First-principles data

| compound | space group | system | theory | remark | calculated smallest direct gap [eV] | experimental value |
|---|---|---|---|---|---|---|
| tetragonal CaSrTe2 | P4/mmm | (110) surface, 9.7 Å thick | LAK | - | 2.393 | - |
| rhombohedral HgCd2Be2Te5 | R3m | (11-20) surface, 6.4 Å thick | DFT (LDA) | - | 1.505 | - |
| rhombohedral Al2PAs | R3m | (11-20) surface, 11.9 Å thick | DFT-r2SCAN | - | 1.825 | - |
| 4H-cadmium diiodide | P6_3mc | - | DFT-PBEsol | - | 2.236 | smallest direct gap = 3.8 eV (at an unstated temperature, by optical reflectivity, on a single crystal) |
| tetragonal Ga2In3P5 | I-4m2 | (100) surface, 6.1 Å thick | PBE+D3 | - | 0.935 | - |
| tetragonal CuBaTeF | P4/nmm | (100) surface, 4.3 Å thick | DFT (LDA) | - | 0.816 | bulk CuBaTeF (P4/nmm): band gap = 2.3 eV |
| orthorhombic MoWSe4 | Pmma | 2D form, 1L | HSEsol | doubtful: the step to a band edge, which was taken from another method's bands, may not hold here | 2.099 | bulk MoWSe4 (alloy, P63/mmc): smallest direct gap = 1.56 eV (optical absorption at room temperature) |
| orthorhombic strontium zirconium trioxide (SrZrO3) | Pnma | - | WC | - | 3.720 | - |
| wurtzite boron monophosphide | - | - | DFT-HSE06 | - | 3.635 | BP (F-43m): smallest direct gap = 4.25 eV (film, photo- and electroreflectance) |
| In2AlPSb2 | Cm | (010) surface, 8.8 Å film | DFT (LDA) | - | 1.123 | - |
| monoclinic magnesium metasilicate (MgSiO3) | C2/m | - | DFT-PBE | - | 4.744 | MgSiO3 (enstatite, Pbca): band gap = 8.8 eV (300 K, normal-incidence specular reflectance) |
| HgSe | P3221 | (10-10) surface, 8.7 Å film | HSE06@PBE | - | 1.881 | bulk HgSe (F-43m): band gap = 0.0 eV (zero-gap material) |
| AlN | F-43m | (110) surface, 9.3 Å film | HSE06@PBE | - | 4.205 | AlN (F-43m): smallest direct gap = 5.93 eV (film, spectroscopic ellipsometry) |
| orthorhombic aluminum fluoride oxide (AlOF) | Pmmn | 2D form, layer count 3 | PBE0@PBE | - | 8.109 | - |
| alpha-quartz GeO2 | P3121 | (0001) surface, 7.7 Å film | DFT (LDA) | - | 2.493 | bulk GeO2 (hexagonal, quartz type, P3121): band gap = 6.6 eV |
| β-trisilicon tetranitride | - | (0001) surface, 7.2 Å thick | DFT-r2SCAN | - | 2.329 | bulk Si3N4 (Fd-3m): band gap = 5.05 eV |
| rhombohedral BiSnSbTe4 | R3m | 2D form, 1L | HSE03 | - | 0.996 | - |
| trigonal GeSi5 | P3m1 | (11-20) surface, H-capped slab of thickness 3.9 Å | PBE0@PBE | - | 3.512 | - |
| orthorhombic hafnium(IV) oxide (HfO2) | Pbca | - | DFT-PBE | - | 4.077 | HfO2 (phase not stated): smallest direct gap = 5.9 eV |
| rhombohedral GeBi2Te4 | R-3m | 2D form, layer count 2 | HSEsol | - | 0.983 | bulk GeBi2Te4 (R-3m): band gap = 0.2 eV |
| hexagonal BiAuSr | P6_3/mmc | (11-20) surface, 9.8 Å thick | DFT-PBE | - | 0.323 | - |
| cubic SnKCsCl6 | F-43m | (110) surface, 11.1 Å thick | PBE+D3(BJ) | - | 2.570 | - |
| monoclinic GaCsSe3 | P2_1/c | - | PBE0@PBE | - | 3.464 | band gap = 2.17 eV (monoclinic, one-dimensional chains with diselenide units, powder, UV/vis diffuse reflectance) |
| orthorhombic ZnHg2Te3 | Imm2 | (010) surface, 13.8 Å thick | PBE+D3 | - | 0.918 | - |